{"compound": "(0 0 1)-oriented monoclinic LaSe2 surface", "space_group": "P21/c", "system": "d_slab = 12.6 Å", "measured": "LaSe2 (P21/c): band gap 1.06 eV (film, optical transmission)", "method": "HSE", "computed E_gap [eV]": 1.82}